Calculated properties

With DFT (PBEsol), we obtain for PdSr2H4 (space group I4/mmm) a lowest zone-center optical phonon frequency (negative if imaginary) of 93.83 cm⁻¹. With DFT (PBEsol), we obtain for Co3Fe3Mn (space group Fmm2) (uniaxial strain ε = -1.2% along [010]) a D(E) averaged from about 0.2 eV below to about 0.2 eV above EF of 1.224 states/eV per atom, a spin polarization ratio near the Fermi energy of -19.33 %, a maximum local spin moment of 2.565 μ_B, an E_strain of 1.474 meV atom⁻¹ and a σ (uniaxial, tension positive) of -3.152 GPa. Calculations on C4H12Si (space group Pnma) (at a pressure of 6 GPa) with HSE06+D3 yield a calculated VBM–CBM gap of 8.02 eV. Calculations on IrNb5 (space group C2/m) with PET-MAD-S 1.6 (machine-learned potential) (remark: without LO-TO splitting) yield a highest Γ-point phonon frequency of 226 cm⁻¹. Calculations on ZnPbSeTe (space group P2/m) (in the unit cell of PbCdSeTe) with r2SCAN meta-GGA yield a calculated VBM–CBM gap of 0.00 eV. Calculations on InFe7N2 (space group Fm-3m) ((001) plane strained biaxially by -0.75%) with r2SCAN meta-GGA yield a net magnetic moment μ of 1.69 μ_B/atom. With MACE-MPA-0 (machine-learned potential), we obtain for NaLi2AcP2 (space group P-3m1) a B0 of 51 GPa. With r2SCAN meta-GGA, we obtain for In8RhLa2 (space group P4/mmm) a lattice constant a of 4.725 Å, a lattice parameter c of 12.44 Å, a ρ_calc of 7.765 g/cc, a mean NN distance of 3.081 Å, a minimum distance from Rh to its nearest neighbors of 2.779 Å and a maximum distance from Rh to its first-shell neighbors of 2.779 Å. When it is measured, a = 4.691, c = 12.3 Å (powder X-ray diffraction of In-flux-grown crystals). Calculations on Co5Cu3 (space group R-3m) with EAM (force field) yield a lowest zone-center optical phonon frequency (negative if imaginary) of 122.7 cm⁻¹. Calculations on Sn2HgMgAs4 (space group I-4) with DFT (PBEsol) yield a ΔEf of -0.13 eV per atom. Calculations on AgIr8 (space group I4/mmm) with optPBE-vdW yield a mean atomic volume of 15.5 Å3/atom. Calculations on Cr2Cu2Sr2TeS5 (space group Pm) with r2SCAN meta-GGA yield a Debye temperature ΘD from the average sound velocity of 325.4 K.